ordered Cd0.6Zn0.4S (I-4m2) by DFT (LDA) → enthalpy of formation -0.8 eV/atom
C10H10FeN4O10 (P-1), at p = 3 GPa by r²SCAN+rVV10 → atomic volume 8 Å³/atom [measured: C10H10FeN4O10 (P-1) at ambient pressure: volume = 10.39 Å³/atom (298 K, diffraction)]